monoclinic MgSn$_{5}$O$_{6}$ in Cm, +0.8% uniaxial deformation along [010]
functional: r²SCAN
volume per atom: 17.5 Å³ per atom

TiSi2O6 in C222, +1% biaxial strain in the (001) plane
functional: PW91
volume per atom: 16.1 Å³ per atom

simple cubic germanium in Pm$\bar{3}$m
functional: GGA-PBE
volume per atom: 19.9 Å³ per atom
measured: Ge (Fd-3m): volume 22.64 Å³/atom (298 K, diffraction)

rhombohedral Sc$_{2}$InBN$_{4}$ in R$\bar{3}$m
functional: GGA-PBEsol
volume per atom: 10.1 Å³ per atom

GaSBr in Pmmn, -3.6% uniaxial strain along [010]
functional: SevenNet-0+D3(BJ) (machine-learned potential)
volume per atom: 23.4 Å³ per atom

TiNbW2Co8 in P3m1, +0.75% biaxial strain in the (11-20) plane
functional: GGA-PBEsol
volume per atom: 11.9 Å³ per atom

TiNiGeSi in Pm, +2% uniaxial strain along [100]
functional: GGA-PBE
volume per atom: 14.7 Å³ per atom

monoclinic ordered Hf$_{0.5}$Zr$_{0.5}$O$_{2}$ in Pc, +1.5% isotropic strain within the (100) plane
functional: GGA-PBE
volume per atom: 11.7 Å³ per atom